1. orthorhombic ZrPdSb in Pnma, orthorhombic: GGA-PBEsol mean atomic volume 19.2 Å³/atom [expt.: volume 19.17 Å³/atom (diffraction)]
2. LuNiGa2 in Cmcm: HISS mean atomic volume 16.3 Å³/atom
3. monoclinic ScGe₂ in P2₁/m, monoclinic: GGA-PBEsol mean atomic volume 17.8 Å³/atom
4. tetragonal PtCu in I4₁/amd, tetragonal: GGA-PBEsol mean atomic volume 13.4 Å³/atom
5. CaPdP in Pmc21: HISS mean atomic volume 19.7 Å³/atom
6. triclinic CuNb₂O₆ in P-1, triclinic: MACE-MPA-0 (machine-learned potential) (remark: not the ground state) mean atomic volume 13.0 Å³/atom [expt.: CuNb2O6 (Pbcn): volume 11.26 Å³/atom (diffraction)]
7. Ir4In3Sn3 in P2/m: HSE mean atomic volume 19.3 Å³/atom
8. triclinic Ir₂Rh₃Ni₂ in P-1, triclinic: GGA-PBEsol mean atomic volume 12.9 Å³/atom
9. rhombohedral Ru₄Ir in R-3m, rhombohedral: GGA-PBEsol mean atomic volume 13.5 Å³/atom
10. monoclinic MgCd₃Zn₂Se₆ in Cm, monoclinic: MACE-MPA-0 (machine-learned potential) mean atomic volume 27.5 Å³/atom
11. hexagonal Zr₆Ni₂LiCu₃Al₆ in P-6, hexagonal: MACE-MPA-0 (machine-learned potential) mean atomic volume 16.5 Å³/atom
12. tetragonal ordered Mg₀.₅Zn₀.₅S₀.₇₅Se₀.₂₅ in P4/mmm, tetragonal: GGA-PBEsol mean atomic volume 17.3 Å³/atom
13. rhombohedral SnPS₃ in R-3, rhombohedral: r2SCAN+rVV10 mean atomic volume 24.0 Å³/atom [expt.: SnPS3 (P21/c): volume 22.66 Å³/atom (diffraction)]
14. monoclinic InAl₂P₃ in Cc, monoclinic: r2SCAN+D4 mean atomic volume 21.9 Å³/atom
15. hexagonal ScPo in P6₃/mmc, hexagonal: PET-MAD-S 1.6 (machine-learned potential) mean atomic volume 27.9 Å³/atom [expt.: volume 26.50 Å³/atom (diffraction)]
16. monoclinic ordered AlP₀.₂Sb₀.₄As₀.₄ in Cm, monoclinic: WC mean atomic volume 25.0 Å³/atom
17. cubic Ba₂AuAs in Fm-3m, cubic: optB88-vdW mean atomic volume 32.7 Å³/atom
18. monoclinic Ta₂NiRh₃ in C2, monoclinic: r²SCAN mean atomic volume 14.7 Å³/atom
19. tetragonal ordered CdS₀.₂Te₀.₈ in I4/m, tetragonal: GGA-PBEsol mean atomic volume 25.4 Å³/atom
20. hexagonal Sc₂Ni₃Ge in P6₃/mmc, hexagonal: r²SCAN mean atomic volume 14.1 Å³/atom
21. orthorhombic ordered Sn₀.₅Ge₀.₅S₀.₅Se₀.₅ in Pmmn, orthorhombic: GGA-PBEsol mean atomic volume 22.5 Å³/atom
22. CrP2 in C2/m: GGA-PBEsol mean atomic volume 12.2 Å³/atom
23. CsHBr2 in I4/mcm: WC mean atomic volume 33.3 Å³/atom
24. V3Mo in Immm: r2SCAN+rVV10 mean atomic volume 13.7 Å³/atom